{"compound": "YCuGa", "space_group": "P6₃/mmc", "method": "r2SCAN", "calculated electronic band gap [eV]": 0.00}
{"compound": "monoclinic aluminum niobate", "method": "r2SCAN", "volume [Å³ per atom]": 11.8}
{"compound": "MnReF₆", "space_group": "R3̄", "method": "r²SCAN+U", "crystallographic density Dx [g cm⁻³]": 5.22}
{"compound": "RbSn", "space_group": "P4₂/n", "method": "r2SCAN", "volume [Å³ per atom]": 44.3, "lab value": "RbSn (I41/acd): volume 41.50 Å³/atom (295 K, diffraction)"}